First-principles data

Au2GaSi2 in P-3m1 by DFT (r2SCAN) → volume per atom 20 Å3/atom
Ga1 Ni1 Te2 in P3̄m1 by r2SCAN+rVV10 → volume per atom 26 Å3/atom
Al2 Mn1 Zn1 in I4/mmm by DFT (r2SCAN) → volume per atom 14 Å3/atom
Hf1 Pd2 Se6 Ta1 in C2/m by r2SCAN+rVV10 → volume per atom 23 Å3/atom
As1 S5 Y1 Zr1 in P2₁ by r2SCAN+rVV10 → volume per atom 20 Å3/atom
Ni1 Sb5 V3 in P1 by r2SCAN+rVV10 → volume per atom 21 Å3/atom
ZrVZn in Pmma by DFT (r2SCAN) → volume per atom 17 Å3/atom
Sr3GaSb3 in P21/c, no spin by DFT (r2SCAN) → volume per atom 34 Å3/atom; vs observed: Sr3GaSb3 (P21/c): volume 33.64 Å³/atom (diffraction)
Al2 Fe2 Si3 in Im3̄m by DFT (r2SCAN) → volume per atom 13 Å3/atom
Au1 Cu1 Mg1 O2 in P4/mmm by DFT (r2SCAN) → volume per atom 12 Å3/atom
Pt2 S6 Si1 Ti1 in P6₃/mmc by r2SCAN+rVV10 → volume per atom 18 Å3/atom
Au2 Ge1 Ta2 in P2₁/m by DFT (r2SCAN) → volume per atom 17 Å3/atom
Ga2 N3 Si1 in P3̄m1 by DFT (r2SCAN) → volume per atom 12 Å3/atom
LaMnPO in P4/nmm by hybrid DFT (HSE06) → volume per atom 19 Å3/atom
In1 N2 Y1 in P3̄m1 by DFT (r2SCAN) → volume per atom 14 Å3/atom
As1 In2 Se6 V1 in Pm by r2SCAN+rVV10 → volume per atom 26 Å3/atom